When ScZrCu₄Sn₂ (P6̄m2, No. 187) is calculated with GGA-PBE, the magnetic moment is 0.0 μB per atom. When MgTe with 50% ZnTe, doped with 10^16 cm⁻³ N, grown at 1000 °C with anion share 0.3 is calculated with VASP (PBEsol with hybrid band edges), the log10 of the free hole concentration p in cm⁻³ is 15.89, the log10 of the compensating charge density in e/cm³ is 15.06 and the dopant chemical potential relative to saturation is -0.348 eV. We ran HSE on Ba₂SrBr₆ (Immm, No. 71) and found that its calculated band gap Eg is 5.6 eV. When LuPdPb(100) surface (F4̄3m, No. 216) (alternative termination) is calculated with r2SCAN+rVV10, the surface energy is 1.4 J m-2. We ran r²SCAN on MgNiGa₂ (Cmcm, No. 63) and found that its volume per atom is 15 Å^3/atom. We ran r2SCAN+rVV10 on Li3MgAlTe2Se2 (Pnma) and found that its signed distance to the hull of all other phases (positive above) is 47 meV per atom. When TiVN₂ (R3̄m, No. 166) is calculated with r²SCAN, the magnetic moment is 0.0 μB per atom. We ran r2SCAN+rVV10 on Zr₃TlH₅(001) surface (P4/nmm, No. 129) and found that its vacuum work function is 4.2 eV. When C15 LaRu2 (Fd-3m) is calculated with GGA-PBEsol, the theoretical density is 10.32 g cm⁻³ and the Fermi-level density of states is 1.27 per eV per atom. When the (10-2) surface of CaAcTeI3 (P21/m) is calculated with r2SCAN+rVV10, the surface energy is 0.2 J m-2. We ran a hybrid's calculation of manganese's light (HSE06 ΔSCF on r2SCAN+U's structure, scaled to measurement) on Pb3ZnGe3Si2O14 (P321) and found that its luminescence energy of divalent manganese is 1.51 eV. We ran HSE on AuOF (P212121) and found that its calculated band gap Eg is 2.6 eV. We ran r²SCAN on H in an interstitial position in rhombohedral LaAlO₃ and found that its Eb of one added H atom is -3.60 eV, its change in cell volume induced by one extra hydrogen atom is 4.6 Å^3 and its change in total magnetization of the cell upon insertion of one H atom is 0.86 Bohr magnetons. When omeiite (OsAs₂) is calculated with r2SCAN+rVV10, the volume per atom is 17 Å^3/atom. In experiments on it, the volume is 16.82 Å³/atom (diffraction). When hexagonal MoP(101̄1) surface is calculated with r²SCAN, the surface energy is 2.1 J m-2. When layered alpha-LiAlO₂ is calculated with GW (G0W0 from r2SCAN), the calculated band gap Eg is 10.1 eV. When Ba₂CuNiN₂(001) surface (P2₁/m, No. 11) is calculated with r²SCAN, the surface energy is 1.1 J m-2. We ran r2SCAN+rVV10 on TlCdCl3 (Pnma) and found that its hole polaron level above the VBM is 1.16 eV, its self-trapping energy for holes is 0.27 eV and its activation energy for hole hopping is 0.13 eV. When ScBe₃AlC₃(011̄8) surface (R3m, No. 160) is calculated with r²SCAN (remark: may be polar), the surface energy is 1.6 J m-2. We ran r²SCAN on BaCa₂(CO₃)₂F₂ (Cmcm, No. 63) and found that its enthalpy of formation is -2.9 eV atom⁻¹. We ran a learned potential, in random cells that it relaxed and DFT didn't on Ba₂FeNbO₆ (Fm3̄m, No. 225) (pair: Fe Nb) and found that its MLIP ordering energy (MLIP-relaxed cells, no DFT relaxation) is 11 meV per atom. When KNbTe₂ (P6₃/mmc, No. 194) is calculated with r2SCAN+rVV10, the enthalpy of formation is -0.8 eV atom⁻¹. We ran r²SCAN on InSnO₂(BO₃) (Cmc2₁, No. 36) and found that its enthalpy of formation is -2.0 eV atom⁻¹. We ran r²SCAN on MgO: MgO with 2 B and 1 H added, and 3 Mg removed, in charge state −2, structure f13080 and found that its E − E_start is -3.79 eV. We ran GGA-PBE on the H₃C–Si–CH₂–Si–CH₃ surface dimer under +2% strain and found that its destabilisation due to strain and steric congestion is 1.11 eV per dimer and its ionization energy EI is 3.70 eV. When the (010) surface of ZrNiH (Cmcm) (no spin) is calculated with r2SCAN+rVV10, the surface energy is 1.9 J m-2. When the (110) surface of LaSb2 (I4/mmm) is calculated with r2SCAN+rVV10, the vacuum work function is 3.9 eV. When Cd in Cu at 445 °C and −0.8 GPa is calculated with GGA-PBEsol (remark: positive pressure is hydrostatic tension), the impurity–vacancy exchange barrier is 0.451 eV. We ran GGA-PBE on ScRe (Pm-3m) and found that its magnetic moment is 0.0 μB per atom. We ran r²SCAN on the (121) surface of Er3Cu4Ge4 (Immm) (remark: on (121), nearest to Cu) and found that its energy barrier for dissociating gaseous H₂ on the surface (r²SCAN) is 0.23 eV, its r2SCAN H₂* dissociation barrier is 0.46 eV, its TS energy for H₂ bond scission calculated with the r2SCAN meta-GGA is 0.23 eV and its r2SCAN dissociative adsorption energy of H₂ (adjacent fragments) is -0.21 eV. We ran RPBE on NbPt₅P(001) surface (P4/mmm, No. 123) and found that its DFT (RPBE) adsorption energy for H* is -0.02 eV. When TlSbF₈ (P2₁, No. 4) is calculated with r2SCAN+rVV10, the enthalpy of formation is -2.3 eV atom⁻¹.